Ni4Ag3Sn11 (Amm2) by DFT (PBE) => average volume per atom 20.7 A^3/atom
CuBiTe2 (R3m) by PET-OMat-S (machine-learned potential) => average volume per atom 33.4 A^3/atom
Al4As3Sb (Pmm2), -1.6% biaxial strain in the (100) plane by DFT (PBEsol) => E(ε) − E(0) 5.387 meV per atom, average in-plane normal stress (+ tensile, − compressive) -2.218 GPa
beta-cuprous chloride by PET-OMAD-S+D3(BJ) (machine-learned potential) => frequency of the lowest Γ-point optical mode (negative values denote imaginary frequencies) 19.40 cm-1
O8PbRu3 (Cmmm), -1% biaxial strain in the (001) plane by DFT (PBE) => cell parameter a 6.490 Å, unit-cell edge length b 6.601 Å, lattice parameter c 6.451 Å, D_calc 7.671 g/cc, avg. NN distance rNN 1.976 Å, distance from ruthenium to the closest atom in its first coordination shell 1.924 Å
iron(III) antimonate (F222), +0.8% biaxial strain in the (100) plane by PBE+U => total magnetic moment per atom 0.00 μB/atom
B1 lead(II) selenide, at 1 GPa by LDA (VWN) => calculated band-gap energy 0.22 eV; vs lab value: PbSe (Fm-3m) at ambient pressure: band gap 0.27 eV (approximate)
CdMgSeTe (Pmm2), on the lattice of MgZnSeTe by HSE06 hybrid DFT => calculated band-gap energy 2.37 eV
Ge2Sn (C2/m), +3% biaxial strain in the (001) plane by MACE-MPA-0 (machine-learned potential) => E(ε) − E(0) 10.97 meV per atom, average in-plane normal stress (+ tensile, − compressive) 2.088 GPa
BaSrRu2O6 (Amm2), +2% uniaxial strain along [100] by DFT (PBE) => longest Sr–neighbour distance in the first coordination sphere 2.650 Å, ⟨ε⊥⟩ -0.649 %
ordered Sn0.5Ge0.25Si0.25 (Pmm2), +1.5% biaxial strain in the (100) plane by r2SCAN meta-GGA => D(E) averaged from about 0.2 eV below to about 0.2 eV above EF 0.044 states/eV per atom, E(ε) − E(0) 4.724 meV per atom, average in-plane normal stress (+ tensile, − compressive) 1.849 GPa
Cd3S2SnTe2 (P4/mmm) by PET-OMat-S (machine-learned potential) (remark: without LO-TO splitting) => ω_max(Γ) 179 cm-1
GaGe2Se5Y (P3m1), on the lattice of ScGe2GaSe5 by rVV10 => avg. NN distance rNN 2.726 Å, average nearest-neighbor distance at the 6-coordinate Y site 2.849 Å
Al3C5Nb3 (P63/mmc) by PET-MAD-S 1.6 (machine-learned potential) => frequency of the lowest Γ-point optical mode (negative values denote imaginary frequencies) 47.55 cm-1
ordered AlSe0.75S0.25 (P3m1) by DFT-LDA => electron band mass 0.48 m_e
Si5C3 (Pm), +2% uniaxial strain along [100], other dimensions held by rSCAN => D(E) averaged from about 0.2 eV below to about 0.2 eV above EF 0.127 states/eV per atom
aluminium arsenate (P3121), +4.5% biaxial strain in the (0001) plane by DFT (PBEsol) => average volume per atom 14.9 A^3/atom; vs lab value: unstrained AlAsO4 (P3121): volume 13.66 Å³/atom (diffraction)
GaInN3Sc (P3m1), +2.25% uniaxial strain along [1-100] by revPBE => calculated band-gap energy 0.87 eV
AgErNi4 (F-43m), -1% biaxial strain in the (001) plane by PET-OMat-S (machine-learned potential) => E(ε) − E(0) 1.943 meV per atom, average in-plane normal stress (+ tensile, − compressive) -2.274 GPa
ZrSnS2Se2, sheet by DFT (PBE) => vacuum work function 5.97 eV
carbon dioxide (Fd-3m) by WC => calculated Eg (direct) 4.033 eV
Ba2SnO4 (I4/mmm) by DFT (PBE) => bulk modulus 95 GPa
Ge2NaZn2 (I4/mmm), -2% uniaxial strain along [001] by MACE-MPA-0 (machine-learned potential) => frequency of the lowest Γ-point optical mode (negative values denote imaginary frequencies) -25.04 cm-1
O8Si3Zr (Fmm2), +3% biaxial strain in the (100) plane by DFT (PBEsol) => E(ε) − E(0) 14.84 meV per atom, average in-plane normal stress (+ tensile, − compressive) 4.057 GPa
CdZnSn2O6 (R3) by MACE-MPA-0+D3(BJ) (machine-learned potential) => bulk modulus 143 GPa
GeSb2Se2Te2, 2D sheet, +1.2% biaxial strain in its plane by DFT-LDA => electron band mass 0.10 m_e
body-centered cubic vanadium by LAK => D(E) averaged from about 0.2 eV below to about 0.2 eV above EF 1.635 states/eV per atom, avg. Fermi velocity vF 4.090 10⁵ m/s, ħω_p (directional average) 7.883 eV, orientation-averaged ρλ product 3.710 10⁻¹⁶ Ω m²; vs lab value: plasma energy 4.92 eV (from infrared Drude fit, optical)
AgNaTe (Pnma), at 8 GPa by HSE06@PBE => calculated band-gap energy 1.48 eV
Co4MgNiO8 (F-43m) by SCAN => D(E) averaged from about 0.4 eV below to about 0.4 eV above EF 0.273 states/eV per atom, near-EF spin polarization -99.97 %, maximum local spin moment 1.569 Bohr magnetons
AgLiS (Cmcm) by DFT-LDA => D_calc 4.763 g/cc, avg. NN distance rNN 2.373 Å, cell parameter a 4.521 Å, unit-cell edge length b 6.422 Å, lattice parameter c 7.055 Å, average nearest-neighbor distance at the 3-coordinate Li site 2.402 Å
BaTe3Zr (P63/mmc) by DFT (PBE) => enthalpy of formation -1.17 eV atom⁻¹
BiClMnS2 (C2/m), +3% biaxial strain in the (001) plane, other dimensions held by BLYP+U => total magnetic moment per atom 1.00 μB/atom